Simulation summary

At the r2SCAN+U+rVV10 level, BiMnO3 (Pnma) shows a density of 8.61 g/cm³ and an energy above competing phases of 7 meV/atom. When BiMnO3 (perovskite) is measured, the density is 8.43 g/cm³ (from unit-cell volume). According to r2SCAN meta-GGA, Gd1 Ge4 Th1 (P6/mmm) has a density of 8.45 g/cm³, an energy above competing phases of 142 meV/atom, a cohesive energy of 4.77 eV/atom and a states at Fermi level of 0.52 per eV per atom. At the r2SCAN meta-GGA level, LiMnZnAs2 (I-4) shows a formation energy of -0.42 eV per atom. According to r2SCAN meta-GGA, H2 In3 Lu3 Mg3 (P-62m) (no spin) has a density of 7.09 g/cm³, a cohesive energy of 3.03 eV/atom and a states at Fermi level of 0.481 per eV per atom. At the G0W0 from r2SCAN level, Li5 P3 Ti1 (Imm2) shows a calculated excess of the least direct gap over the band gap by G0W0, before the exciton of 0.40 eV. At the DFT (PBEsol) level, Al4CO4 (aluminum tetraoxycarbide) (Cc) shows a rise of pressure for each kelvin at fixed volume and 300 K by PBEsol of 0.96 MPa/K. At the r2SCAN meta-GGA level, Fe2 P1 Si1 (Pmn2_1) (no spin) shows a volume of 11.1 Å³ per atom. At the DFT (PBEsol) level, Mn2P (P-62m) shows a density of 7.05 g/cm³ and a states at Fermi level of 0.71 per eV per atom. In experiments on Mn2P (P-62m), the density is 6.333 g/cm³ (X-ray). According to r2SCAN meta-GGA, La1 O6 Ta1 Ti1 (C2) has a volume of 13.2 Å³ per atom. According to r2SCAN meta-GGA, Ba2Hg (I4/mmm) has a volume of 45.7 Å³ per atom. When it is measured, the volume is 44.66 Å³/atom (diffraction). According to HSE06 hybrid DFT, LiI (lithium iodide) (R-3) has a calculated least direct gap of 5.58 eV, a density of 2.51 g/cm³ and an energy above competing phases of 40 meV/atom. In experiments on LiI (B1, Fm-3m), the density is 4.06 g/cm³. In experiments on LiI (Fm-3m), the band gap is 6.4 eV. According to DFT (PBE), As1 Ba1 F1 Rh1 (P4/nmm) has a formation energy of -1.97 eV per atom. According to r2SCAN+rVV10, F4 Fe1 Mn1 (I4_1md) has a magnetic moment of 0.00 μB per atom. At the r2SCAN+rVV10 level, Bi2 Cl1 Lu1 O4 (P4/mmm) shows a shear modulus of 47 GPa and a Young's modulus of 119 GPa. According to r2SCAN meta-GGA, CuCr2O4 (I41/amd) has a largest altermagnetic splitting of 0.25 eV, a mean altermagnetic splitting of 0.039 eV and a lead of the best altermagnetic order over the best other of 1.3 meV per magnetic atom. At the r2SCAN meta-GGA level, Li3 Mn1 N2 (Ibam) shows a magnetic moment of 0.17 μB per atom. According to r2SCAN meta-GGA, B4 C4 Eu1 Th1 (P4/m) has a formation energy of -0.47 eV per atom. According to diffusion Monte Carlo on cohesion (with LDA's fixed nodes, against r2SCAN+rVV10), B2 Be11 C5 (P3m1) has a correction by diffusion Monte Carlo to the cohesive energy of -0.40 eV per atom. According to DFT (PBE), LiMg2Si (Cmcm) has a magnetic moment of 0.00 μB per atom. According to HSE06 hybrid DFT, ordered RuSe0.5S1.5 (P2_1) has a calculated band gap of 1.51 eV. At the r2SCAN meta-GGA level, Be2 Co1 Mn1 O4 (I-4) shows a formation energy of -2.19 eV per atom. According to r2SCAN meta-GGA, Ca5 Cd4 Ni1 (P-1) has a volume of 27.9 Å³ per atom. At the HSE06 hybrid DFT level, K2 O6 Ru1 Sb1 (R-3) shows a calculated band gap of 2.18 eV. At the DFT (PBE) level, BaEu2Au2Sb2 (Immm) shows a volume of 30.6 Å³ per atom. According to r2SCAN meta-GGA, Ag4 Li3 Ti1 (P4/nmm) has a magnetic moment of 0.00 μB per atom. At the r2SCAN meta-GGA level, Rb2HfF6 (rubidium hexafluorohafnate) (C2/c) shows a volume of 15.7 Å³ per atom. Experimentally, Rb2HfF6 (P-3m1) has a volume of 17.43 Å³/atom (diffraction). At the HSE06 hybrid DFT level, CsVI3 (P63/mmc) shows a calculated least direct gap of 3.75 eV. According to r2SCAN meta-GGA, B5 Co1 V2 (Cmcm) has a volume of 7.7 Å³ per atom. At the r2SCAN meta-GGA level, Heusler SmAu2In shows a volume of 21.7 Å³ per atom. In experiments on it, the volume is 21.19 Å³/atom (diffraction). At the r2SCAN meta-GGA level, C2 Ca1 N2 Pt1 (Cmcm) shows a volume of 17.1 Å³ per atom. According to r2SCAN meta-GGA, Fe1 O6 Sr2 Ti1 (P4/mmm) has a magnetic moment of 0.39 μB per atom. According to r2SCAN meta-GGA, Ca1 Co1 O3 (Pnma) has a largest atomic moment of 0.79 μB and a magnetisation of 0.23 T.